First-principles data

A15 V<sub>3</sub>Ir, [001]–[110] shear strain: +2.25%
functional: HSE06 hybrid DFT
calculated bandgap energy: 0.0 eV
measured: unstrained V3Ir (A15, Pm-3n): band gap 0 eV (a metal, no gap)

titanium indium nitride TiIn<sub>3</sub>N<sub>4</sub> [Pm, #6]
functional: r2SCAN meta-GGA
avg. 1NN shell distance (In site): 2.189 angstrom

Hf2SnS2Se4 [P3m1], +3% biaxial strain in the (0001) plane, other dimensions held
functional: rVV10
remark: without LO-TO splitting
maximum zone-center phonon frequency (no LO-TO splitting): 287 cm-1

Ti2PdAl3 [R-3m]
functional: vdW-DF-cx
net magnetic moment μ: 0.3 μ_B/atom

InAl3N4 [R3m]
functional: DFT (PBEsol)
calculated minimum direct energy gap: 1.268 eV

Cs<sub>2</sub>KRbO<sub>4</sub>Cl<sub>2</sub> [Cm, #8]
functional: BEEF-vdW
ΔE<sub>mix</sub> vs. Cm CsRbO<sub>2</sub>Cl and Cm CsKO<sub>2</sub>Cl: 0.859 meV/atom

silver iodide AgI<sub>3</sub> [R-3m, #166]
functional: r2SCAN meta-GGA
remark: without LO-TO splitting
maximum zone-center phonon frequency (no LO-TO splitting): 132 cm-1

calcium rhodium platinum oxide CaRhPtO<sub>6</sub> [P312, #149]
functional: r2SCAN meta-GGA
lowest zone-center optical phonon frequency (negative if imaginary): 144.4 cm-1

Cu<sub>2</sub>CdGeS<sub>3</sub>Te [Cm, #8]
functional: r2SCAN meta-GGA
CBM effective mass: 0.11 m_0

half-Heusler AuCaBi
functional: r2SCAN-L
volume per atom: 28 A^3/atom
measured: volume 26.80 Å³/atom (diffraction)

K<sub>2</sub>ScO<sub>6</sub>Cl [Fm-3m, #225]
functional: HSE06 hybrid DFT
mass density: 3.861 g/cm^3
nearest-neighbor distance averaged over all atoms: 1.919 angstrom
lattice parameter a: 7.595 angstrom
mean distance d<sub>avg</sub> of the 3 nearest atoms from the K site: 2.695 angstrom

La<sub>4</sub>SbAs<sub>3</sub> [Pm-3m, #221]
functional: LDA (VWN)
remark: doubtful: it includes the strain energy of another functional's geometry
ΔE<sub>mix</sub> vs. Fm-3m LaSb and Fm-3m LaAs: 37.39 meV/atom

Na<sub>2</sub>ScSbS<sub>4</sub> [P2/m, #10]
functional: DFT (PBEsol)
remark: without LO-TO splitting
maximum zone-center phonon frequency (no LO-TO splitting): 297 cm-1

calcium platinum silicide CaPtSi<sub>3</sub> [I4mm, #107]
functional: DFT (PBEsol)
intrinsic resistivity at 300 K: 22 μΩ·cm

gadolinium gallium oxide GdGa<sub>3</sub>O<sub>6</sub> [R3, #146], ε = +2.4% along [0001], all other strain components zero
functional: HSE06 hybrid DFT
largest local magnetic moment (spin contribution): 6.915 μ_B
strain energy per atom: 4.825 meV/atom
uniaxial stress (tension positive): 5.883 GPa

InAsS4 [I-4]
functional: mBJ
hole eff. mass (directional harmonic avg.): 1.213 m_0